Task: estimate the SCAN result for rhombohedral ordered In₀.₅Al₀.₅P₀.₅Sb₀.₅ [R3m, #160] (-1.2% (0001) biaxial strain).
Answer: computed band gap 0.0 eV

Q: What does HSE06 hybrid DFT give for Rb2PdF2Br2 [Pmm2]?
A: The computed band gap is 2.7 eV.

Q: What does DFT-LDA give for orthorhombic GaZnHf₂ [Amm2, #38]?
A: The computed band gap is 0.0 eV.

Q: What does r2SCAN+rVV10 give for LaNi4Zn2 [I4/mmm]?
A: The computed band gap is 0.0 eV.

Q: What does HSE06 hybrid DFT give for rhombohedral Sc₂MgSe [R3̄m, #166]?
A: The computed band gap is 0.0 eV.

Q: What does HISS+SOC give for Al2BiSbO8 [Immm]?
A: The computed band gap is 3.7 eV.

Q: What does revPBE0 give for BaHfP2O8 [P-3m1] (+0.75% biaxial strain in the (0001) plane)?
A: The computed band gap is 6.9 eV.

Q: What does optB88-vdW give for monoclinic ordered NbAs₀.₂₅P₀.₇₅ [C2, #5]?
A: The computed band gap is 0.0 eV.

Task: estimate the DFT (PBEsol) result for orthorhombic BaS₃ [Aea2, #41] (under uniaxial strain of +1.2% in the [010] direction).
Answer: computed band gap 1.0 eV
In the lab, BaS3 (P-421m) shows a band gap of 2.51 eV (nanostructure, diffuse reflectance).

Task: estimate the HSE06 hybrid DFT result for hexagonal AlRuTi₄N₂ [P6̄m2, #187].
Answer: computed band gap 0.0 eV

Q: What does r2SCAN+D3(BJ) give for trigonal VMgCaI₆ [P312, #149] (+1% (0001) biaxial strain)?
A: The computed band gap is 2.4 eV.

Task: estimate the HSEsol result for rhombohedral Al₄Ag [R3̄m, #166] (under uniaxial strain of -1% in the [112̄0] direction).
Answer: computed band gap 0.0 eV

Q: What does r2SCAN meta-GGA give for trigonal Ga₅InP₆ [P31m, #157] (fixed InGa₅As₆ cell)?
A: The computed band gap is 1.1 eV.

Q: What does LAK give for hexagonal PtTiSi [P6₃mc, #186]?
A: The computed band gap is 0.0 eV.

Q: What does r2SCAN meta-GGA give for tetragonal Ni₂TiCoN [P4/mmm, #123] (remark: doubtful)?
A: The computed band gap is 0.0 eV.

Task: estimate the DSH result for orthorhombic CuLi₄NBrCl [Imm2, #44] (+0.5% (010) biaxial strain).
Answer: computed band gap 3.9 eV